DFT results

Within r2SCAN+rVV10 with independent particles and HSE06's gap, rock-salt PbTe (geometry: r2SCAN-rVV10) is found to have an ε_inf of 22.1. As measured, PbTe (Fm-3m) has an electronic permittivity of 32.6 (rock-salt).

LiNbO3-type LiTaO₃ was studied in r2SCAN0, where its lattice parameter a equals 5.106 Å and its cell parameter along the c axis equals 13.728 Å. As measured, it has a = 5.143, c = 13.756 Å (single crystal).

Within r2SCAN0, MnGa₄ (#229) (remark: in its own antiferromagnetic order) is found to have a net spin moment of 0.0 μB per atom.

Within optB88-vdW, rock-salt KBr (Fm-3m) is found to have a B0 of 17 GPa. In the lab, KBr (Fm-3m) shows a bulk modulus of 14.8 GPa (rocksalt, 293 K).

Nb (Im-3m) was studied in r2SCAN0, where its net spin moment equals 0.0 μB per atom.

Within LAK, BaCu₂GeS₄ (#152) is found to have a computed VBM–CBM gap of 1.6 eV. In experiments on it, the band gap is 2.47 eV (powder).

Within revTPSS, CsIO3 (R3m) is found to have a lattice parameter a of 6.643 Å and a cell parameter along the c axis of 8.168 Å. Experimentally, it has a = 6.605 Å.

Within revTPSS, hcp Os is found to have an isotropic shear modulus of 290 GPa, an isotropic modulus of elasticity E of 714 GPa, a polycrystalline Poisson's ratio ν of 0.231, a stiffness matrix element C11 of 813 GPa, a stiffness matrix element C12 of 248 GPa and a stiffness matrix element C13 of 237 GPa. In experiments on it, the shear modulus is 275.2 GPa (single crystal, Hill average of measured single-crystal constants), the Young's modulus is 620 GPa (hexagonal, 298 K), the Poisson's ratio is 0.25 (hcp, 298 K, annealed), the C11 is 749.5 GPa (single crystal, 300 K), the C12 is 229.9 GPa (single crystal, 300 K) and the C13 is 217.8 GPa (single crystal, 300 K).

RhAs₃ (#204) was studied in DFT (PBEsol), where its V/N equals 19 Å³ per atom. When RhAs3 (Im-3) is measured, the volume is 18.86 Å³/atom (diffraction).

Within revPBE, WOCl₄ (#79) is found to have a computed min. direct gap of 1.98 eV.

Within HSE06+D3, AgPd(IO3)3 (P-1) is found to have a V/N of 15 Å³ per atom. Experimentally, it has a volume of 15.61 Å³/atom (173 K, diffraction).

chalcopyrite ZnSiAs₂ (#122) was studied in r2SCAN0, where its static k value equals 11.

Cd4P2I3 (Pbca) (on the r2SCAN+rVV10 structure) was studied in LC-ωPBE, where its computed VBM–CBM gap equals 7.1 eV.

Within vdW-DF3-opt2, CsCu₂I₃ (#63) is found to have a ΔEf of -0.6 eV per atom.

Within revTPSS, iridarsenite (IrAs₂) is found to have a lattice parameter a of 6.056 Å, a unit-cell edge length b of 6.085 Å, a cell parameter along the c axis of 6.172 Å and an angle between the a and c axes of 113.41 °. In the lab, it shows a = 6.055, b = 6.072, c = 6.159 Å (powder, on the paper's own axes).

orthorhombic CuTe was studied in r2SCAN meta-GGA, where its ΔEf equals -0.1 eV per atom. In experiments on CuTe (Pmmn), the formation enthalpy is -23.6 kJ/mol (powder, 298 K, emf).